DFT results

PBE+SOC run on HfSn2Se6, sheet finished: valence band maximum below the vacuum level = 5.83 eV
DFT (r2SCAN) run on HfMoN2 in P-3m1, No. 164, P-3m1 chemical order, 8% hetero-pairs finished: mean density of states in a window of roughly ±0.4 eV centred on E_F = 0.401 states/eV per atom
DFT-PBEsol run on TiSiO4 in R-3m finished: computed bandgap energy = 3.75 eV
DFT-PBEsol run on Ag2SiO3 in Pmmn, No. 59 finished: VRH shear modulus G = 30.24 GPa, modulus of elasticity (Hill average) = 83.42 GPa, Hill-averaged Poisson ratio = 0.380, longitudinal wave speed c_L in a polycrystal = 4.929 km/s, polycrystalline transverse sound velocity = 2.172 km/s, Debye characteristic temperature from elastic data = 313.7 K
PET-OMat-S+D3(BJ) (machine-learned potential) run on 1T-SnSe2 in P-3m1, No. 164, -2.25% uniaxial strain parallel to [1-100] (remark: without LO-TO splitting) finished: highest phonon wavenumber at q = 0 (without LO–TO splitting) = 249 1/cm
DFT (r2SCAN) run on GeSi3O8 in P3, No. 143 (remark: doubtful: it includes the strain energy of another functional's geometry) finished: formation enthalpy = -2.69 eV per atom
r²SCAN+rVV10 run on AuO2 in P4_2/mnm, No. 136 finished: mean density of states in a window of roughly ±0.2 eV centred on E_F = 0.290 states/eV per atom
DFT-PBE run on Sr2PbSnO6 in Fm-3m, No. 225 finished: mean atomic volume = 14.8 Å³ per atom
PBE+D3(BJ) run on NbWMo2S8 in P3m1, No. 156, +1.5% uniaxial strain parallel to [1-100] finished: mean transverse strain ε_trans = -0.270 %
CHGNet 0.3.0 (machine-learned potential) run on Sc2GaAlN4 in Cm, No. 8, under biaxial strain of -1.5% in the (001) plane finished: strain energy per atom = 4.015 meV atom⁻¹, average of the two in-plane principal stresses (tension taken as positive) = -4.308 GPa
DFT (LDA) run on In2GaAl3N6 in Cm, No. 8 (remark: doubtful: it includes the strain energy of another functional's geometry) finished: formation enthalpy = -1.02 eV per atom
DFT-PBEsol run on V2CoNiSi8 in R3m finished: mean density of states in a window of roughly ±0.4 eV centred on E_F = 0.454 states/eV per atom
DFT-PBEsol run on LuNi2B2C in I4/mmm, No. 139 finished: mean density of states in a window of roughly ±0.2 eV centred on E_F = 0.488 states/eV per atom, direction-averaged ω_p = 4.688 eV, basal-plane Drude plasma energy ħω_p = 4.766 eV, Drude plasma frequency for light polarized along c = 4.528 eV, ⟨ρλ⟩ (orientational average) = 9.686 10⁻¹⁶ Ω m², ρ_0λ within the basal plane = 9.542 10⁻¹⁶ Ω m² [experiment: plasma energy = 4 eV (quoted from Bommeli et al. 1997), plasma energy = 3.3 eV (in the basal plane, infrared reflectance)]
DFT-PBE run on 2H-InCuO2, P = 3 GPa finished: computed minimum direct band gap = 0.732 eV
rigid-ion Morse (force field) run on Ba2ZrTiO6 in Fm-3m, No. 225, +0.5% uniaxial strain parallel to [110] finished: lowest zone-centre optic mode frequency (negative when imaginary) = 119.5 1/cm
DFT-PBE run on Ti4NiCu3Al4 in Pm, +0.75% biaxial strain in the (001) plane finished: longest center-to-vertex distance in the Cu coordination polyhedron = 2.926 Å, ε_⊥ (normal to the (001) plane) = -0.451 %